Simulation summary

Calculations on omega-phase Ti (+2.25% shear strain between [11-20] and [0001]) with PBE yield a density of electronic states g(E) within roughly 0.2 eV on either side of the Fermi level of 0.974 states/eV per atom, a mean carrier speed at the Fermi energy of 2.146 10⁵ m/s, a strain energy of 1.503 meV atom⁻¹ and a shear stress σs of 1.219 GPa. With AM05, we obtain for Rb2PtSi2 (P-3m1) a volume of 40.9 Å³ per atom. With PBEsol, we obtain for NbN (Fm3̄m, no. 225) a volume of 10.5 Å³ per atom. In experiments on it, the volume is 10.47 Å³/atom (diffraction). Calculations on BP (P6₃/mmc, no. 194) with SevenNet-l3i5 (machine-learned potential) (remark: doubtful: it relaxed to a cell whose proportions differ from the given one's by over 8%) yield an energy relative to zinc blende of 1182 meV atom⁻¹. With PBE+SOC, we obtain for NaZnSb (P4/nmm, no. 129) a density of electronic states g(E) within roughly 0.2 eV on either side of the Fermi level of 0.097 states/eV per atom. Calculations on AuAg₂In (P6̄m2, no. 187) with r2SCAN yield an elastic constant C44 of 27.78 GPa, a polarization-averaged intraband plasma energy of 7.227 eV, an in-plane Drude plasma frequency of 7.219 eV, a ħω_p,c of 7.242 eV, a direction-averaged ρλ of 11.47 10⁻¹⁶ Ω m² and an in-plane ρλ product of 11.05 10⁻¹⁶ Ω m². With PBE0@PBE, we obtain for antifluorite Na₂O (at 5 GPa) a calculated Eg^dir of 4.586 eV. Calculations on hexagonal close-packed Ag (at 1.5 GPa) with LDA (remark: without LO-TO splitting) yield a highest optical phonon frequency at Γ of 211 cm⁻¹. Calculations on NaAlSi (F4̄3m, no. 216) with PET-OMat-S (machine-learned potential) yield a heat of formation of 0.08 eV atom⁻¹. Calculations on B2 AgCd (+2.4% uniaxial strain along [111], other dimensions held) with rev-vdW-DF2 yield a density of electronic states g(E) within roughly 0.2 eV on either side of the Fermi level of 0.253 states/eV per atom and a mean carrier speed at the Fermi energy of 15.54 10⁵ m/s. With PET-OMAD-S (machine-learned potential), we obtain for rock-salt CaSe (Fm3̄m, no. 225) a Poisson's ratio (Hill) of 0.224, a polycrystalline longitudinal elastic wave velocity vl of 4.819 km/s, a polycrystalline transverse sound velocity of 2.874 km/s and a ΘD (elastic) of 322.8 K. With PBE, we obtain for HfNiGe (F4̄3m, no. 216) (on the lattice of TiNiGe) a calculated band gap of 0.66 eV.